crystal, space group, case, lab value, method, remark, result
Sr₃NCl₃, "Pm3̄m, no. 221", -, -, DFT-PBEsol, -, hole effective mass m_h* harmonically averaged over directions 0.528 m₀; modulus of rigidity (Hill average) 29.24 GPa; VRH Young's modulus 72.58 GPa; elastic stiffness constant C11 110.3 GPa; elastic stiffness constant C12 14.99 GPa
ZrSnS₂Se₂, -, "freestanding sheet, biaxially strained in plane by +1%", -, RPBE, -, valence band maximum below the vacuum level 6.25 eV
γ-ZrH, -, -, volume 13.01 Å³/atom (diffraction), DFT-PBE, -, volume 13.1 A^3/atom
PtPb4, Ccce, on the lattice of PtSn4, -, DFT-PBEsol, doubtful, N(E) within ~0.4 eV of E_F 0.362 states/eV per atom
Cd₃SSe₂, "I4̄m2, no. 119", -, -, MACE-MPA-0 (machine-learned potential), -, modulus of rigidity (Hill average) 13.10 GPa; VRH Young's modulus 35.63 GPa; elastic stiffness constant C11 64.95 GPa; elastic stiffness constant C12 24.04 GPa; elastic stiffness constant C13 37.88 GPa; elastic stiffness constant C33 51.02 GPa
V₄W₄SnSi₃, "P4̄3m, no. 215", with the lattice vectors of V₄Co₄SnSi₃, -, DFT-PBE, -, magnetization M 0.28 Bohr magnetons per atom
SnGeSi2O8, Immm, at 9 GPa, -, DFT-PBEsol, -, volume 9.0 A^3/atom
MoGa₂, "P6₃/mmc, no. 194", -, -, vdW-DF, -, N(E) within ~0.4 eV of E_F 0.634 states/eV per atom